Simulation summary

AlTiS3 (C2/m) by r²SCAN+rVV10 (remark: the magnetic order is undecided) -> maximum on-site magnetic moment 0.70 Bohr magnetons, net magnetization 0.04 T, absolute value of the spin polarization at E_F 34 %, magnetic energy difference ΔE = E_other − E_FM (lowest-energy other order) 0.0 meV per magnetic atom
tetragonal MnTi₆Ge (P4̄) by DFT (r2SCAN) -> maximum on-site magnetic moment 2.66 Bohr magnetons, net magnetization 0.06 T, absolute value of the spin polarization at E_F 9 %, magnetic energy difference ΔE = E_other − E_FM (lowest-energy other order) 14 meV per magnetic atom
orthorhombic AlCuO₃ (Fddd) by r²SCAN+U -> maximum on-site magnetic moment 0.96 Bohr magnetons, net magnetization 0.00 T, magnetic energy difference ΔE = E_other − E_FM (lowest-energy other order) -9 meV per magnetic atom
rhombohedral V₃MnCu₂S₈ (R3m) by r²SCAN+rVV10 -> maximum on-site magnetic moment 3.37 Bohr magnetons, net magnetization 0.40 T, absolute value of the spin polarization at E_F 96 %, magnetic energy difference ΔE = E_other − E_FM (lowest-energy other order) 28.5 meV per magnetic atom
triclinic VOsSn₂Na₄O₁₂ (P1̄) by DFT (r2SCAN) (remark: the magnetic order is undecided) -> maximum on-site magnetic moment 0.41 Bohr magnetons, net magnetization 0.05 T, magnetic energy difference ΔE = E_other − E_FM (lowest-energy other order) 0.0 meV per magnetic atom
rhombohedral Mn₇Ca₆NaTe₁₄ (R3̄) by DFT (r2SCAN) (remark: the magnetic order is undecided) -> maximum on-site magnetic moment 4.53 Bohr magnetons, net magnetization 0.50 T, absolute value of the spin polarization at E_F 100 %, magnetic energy difference ΔE = E_other − E_FM (lowest-energy other order) 3 meV per magnetic atom
monoclinic TiPtEuTe₅ (Pm) by DFT (r2SCAN) (remark: the magnetic order is undecided) -> maximum on-site magnetic moment 6.81 Bohr magnetons, net magnetization 0.32 T, absolute value of the spin polarization at E_F 91 %, magnetic energy difference ΔE = E_other − E_FM (lowest-energy other order) 0.0 meV per magnetic atom
monoclinic GdO₂ (C2/m) by hybrid DFT (HSE06) -> maximum on-site magnetic moment 6.87 Bohr magnetons, net magnetization 0.00 T, magnetic energy difference ΔE = E_other − E_FM (lowest-energy other order) -2 meV per magnetic atom
NbV2Ga (Fm-3m) by DFT (r2SCAN) -> maximum on-site magnetic moment 2.07 Bohr magnetons, net magnetization 0.00 T, magnetic energy difference ΔE = E_other − E_FM (lowest-energy other order) -336 meV per magnetic atom
hexagonal MnVSi (P6̄2m) by DFT (r2SCAN) -> maximum on-site magnetic moment 2.54 Bohr magnetons, net magnetization 0.00 T, absolute value of the spin polarization at E_F 0.00 %
Ti3Mn3N (Fd-3m) by DFT (r2SCAN) -> maximum on-site magnetic moment 2.67 Bohr magnetons, net magnetization 0.14 T, absolute value of the spin polarization at E_F 40 %
rhombohedral Ru₆Fe₂TaTi₃Ge₄ (R3̄m) by DFT (r2SCAN) -> maximum on-site magnetic moment 1.67 Bohr magnetons, net magnetization 0.00 T, absolute value of the spin polarization at E_F 0.00 %, magnetic energy difference ΔE = E_other − E_FM (lowest-energy other order) -100 meV per magnetic atom
BaLaV2O6 (P2) by r²SCAN+U -> maximum on-site magnetic moment 1.38 Bohr magnetons, net magnetization 0.00 T, magnetic energy difference ΔE = E_other − E_FM (lowest-energy other order) -16 meV per magnetic atom
hexagonal Sc₂Si (P6̄2m) by DFT (r2SCAN) -> maximum on-site magnetic moment 0.58 Bohr magnetons, net magnetization 0.37 T, absolute value of the spin polarization at E_F 41 %, magnetic energy difference ΔE = E_other − E_FM (lowest-energy other order) 23 meV per magnetic atom
Cd2CoO4 (Fddd) by hybrid DFT (HSE06) -> maximum on-site magnetic moment 3.09 Bohr magnetons, net magnetization 0.00 T, magnetic energy difference ΔE = E_other − E_FM (lowest-energy other order) -25 meV per magnetic atom
3R-AgNiO2 (R-3m) by DFT (r2SCAN) (remark: the magnetic order is undecided) -> maximum on-site magnetic moment 0.98 Bohr magnetons, net magnetization 0.26 T, absolute value of the spin polarization at E_F 100 %, magnetic energy difference ΔE = E_other − E_FM (lowest-energy other order) 1 meV per magnetic atom [measured: AgNiO2 (2H hexagonal, charge-ordered sqrt3 x sqrt3 cell, P6322): ordered moment 1.522 μB (for Ni, 4 K, neutron powder diffraction)]